compound & space group & case & experimental value & method & remark & result \\
\hline
monoclinic Sr2AlTaO6 & C2/m & Mg incorporated on the Al sublattice (MgAl), substitution level 1/4 & - & GGA-PBEsol & doubtful & net μ_spin per cell 0.365 Bohr magnetons; largest on-site spin moment 0.019 Bohr magnetons \\
hexagonal Ti4HgPbC2 & P-6m2 & (11-20) surface, slab thickness = 6.3 Å & - & PET-OMAD-S (machine-learned potential) & - & E_surf 2.1 J m⁻² \\
orthorhombic AlCu & Pmmn & (001) surface, slab thickness = 10.3 Å & - & r²SCAN & - & D(E) averaged from about 0.2 eV below to about 0.2 eV above EF 0.326 states/eV per atom \\
naquite (FeSi) & - & (001) surface, slab thickness = 11.0 Å & - & GGA-PBE & doubtful: it includes the strain energy of another functional's geometry & E_surf 2.4 J m⁻² \\
tetragonal Hf3CN2 & I4/mmm & - & - & r²SCAN & - & D(E) averaged from about 0.2 eV below to about 0.2 eV above EF 0.229 states/eV per atom \\
monoclinic HfZrCl8 & P2 & - & - & PBE+D3(BJ) & - & formation energy from the elements -1.9 eV per atom \\
monoclinic W2S3Se & Pm & two-dimensional (2D) nanosheet, 1 layer thick & - & PET-OMat-S+D3(BJ) (machine-learned potential) & - & formation energy from the elements -0.8 eV per atom \\
W2MoReSeS7 & - & two-dimensional (2D) nanosheet & - & r²SCAN & - & theoretical band gap Eg 0.0 eV \\
trigonal CdHgSe2 & P3m1 & (11-20) surface, slab thickness = 6.5 Å & - & DFT-LDA & - & electron affinity χ 4.5 eV \\
zinc-blende GaP & - & - & volume 20.24 Å³/atom (diffraction) & SCAN & - & volume 20 Å^3/atom \\
Ti5Al2C3 & R-3m & In substituting for Al, 25% In & - & DFT-LDA & - & length of lattice vector a 3.037 angstrom; cell length c 48.02 angstrom; mean distance between the dopant and its 12 nearest neighbours 3.000 angstrom; volumetric strain based on volume per atom 1.500 % \\
orthorhombic Li2CuO2 & Immm & (010) surface, slab thickness = 7.4 Å & - & GGA-PBEsol & - & average distance from each atom to its closest neighbor 1.906 angstrom; film thickness measured between the outermost atomic centers 5.598 angstrom; shortest interatomic distance 1.872 angstrom \\
orthorhombic AuCuO & Cmme & - & - & DFT-LDA & doubtful & length of lattice vector a 6.020 angstrom; unit-cell parameter b 6.843 angstrom \\
rock-salt HfN & - & (001) surface, slab thickness = 11.4 Å & - & r²SCAN & - & D(E) averaged from about 0.2 eV below to about 0.2 eV above EF 0.287 states/eV per atom \\
L12 AgPd3 & - & - & - & EAM (force field) & - & ΘD (elastic) 260.6 K \\
hexagonal MoP & P-6m2 & (11-20) surface, slab thickness = 6.4 Å & - & GGA-PBEsol & - & D(E) averaged from about 0.2 eV below to about 0.2 eV above EF 0.759 states/eV per atom \\
orthorhombic W3Mo2 & Fmmm & (010) surface, slab thickness = 6.7 Å & - & DFT-LDA & - & workfunction 4.8 eV \\
rhombohedral Sr2N & R-3m & (11-20) surface, slab thickness = 5.8 Å & - & GGA-PBE & - & average distance from each atom to its closest neighbor 2.389 angstrom; film thickness measured between the outermost atomic centers 3.869 angstrom; shortest interatomic distance 2.327 angstrom \\
rhombohedral CsRbO6Cl2 & R3m & - & - & PBE+D3 & doubtful: it relaxed to a cell whose proportions differ from the given one's by over 8% & formation energy from the elements -0.9 eV per atom \\
orthorhombic SnSeS & Imma & (110) surface, slab thickness = 10.8 Å & - & GGA-PBE & - & E_vac − E_VBM 5.8 eV \\
monoclinic SrCaZr2Nb4O16 & C2 & - & - & rSCAN & doubtful: it includes the strain energy of another functional's geometry & formation energy from the elements -3.3 eV per atom \\
cubic Ti4Pt4Sn3Pb & P-43m & - & - & r²SCANh & doubtful: it includes the strain energy of another functional's geometry & mixing enthalpy with respect to F-43m TiPtSn and F-43m TiPtPb -0.343 meV/atom \\
hexagonal TiNbN2 & P-6m2 & - & - & MACE-MPA-0 (machine-learned potential) & - & compression modulus 326 GPa \\
tetragonal InP & P4/nmm & two-dimensional (2D) nanosheet, 1 layer thick & - & PBE+D3(BJ) & - & average distance from each atom to its closest neighbor 2.676 angstrom; thickness d from the bottommost to the topmost atom 3.136 angstrom; length of lattice vector a 4.338 angstrom \\
NbW2Si6 & C2/m & - & - & optB88-vdW & - & theoretical band gap Eg 0.0 eV \\
orthorhombic SnGe3Si2N8 & Imm2 & neutral Sn antisite on the Si site (SnSi), 28-atom host supercell & - & GGA-PBE & - & theoretical maximum bandgap in the neighbourhood of the Fermi energy 1.696 eV; theoretical HOMO-LUMO gap 1.696 eV \\
rhombohedral NiO & R-3m & neutral Ni monovacancy (VNi), 28-atom host supercell & - & GGA-PBE & - & net μ_spin per cell 0.001 Bohr magnetons; largest on-site spin moment 1.359 Bohr magnetons \\
trigonal WMoSeTe3 & P3m1 & neutral Te monovacancy (VTe) (site 3 of 3), 24-atom host supercell & - & PBE0@PBE & doubtful & theoretical maximum bandgap in the neighbourhood of the Fermi energy 1.231 eV \\
tetragonal Cs2SnBrCl5 & I4mm & (100) surface, slab thickness = 14.8 Å & - & HSE & - & E_vac − E_VBM 7.9 eV \\
rhombohedral Al2PAs & R3m & (11-20) surface, slab thickness = 9.9 Å & - & GGA-PBE & - & average distance from each atom to its closest neighbor 2.393 angstrom; film thickness measured between the outermost atomic centers 8.579 angstrom; shortest interatomic distance 2.326 angstrom \\
hexagonal Ta2V3Si & P6_3/mmc & - & - & GGA-PBE & - & theoretical band gap Eg 0.0 eV \\
ScSb3Se2Te4 & - & neutral Se-on-Sb antisite (site 1 of 3) in a sheet, 20-atom cell & - & GGA-PBE & doubtful & workfunction 4.9 eV \\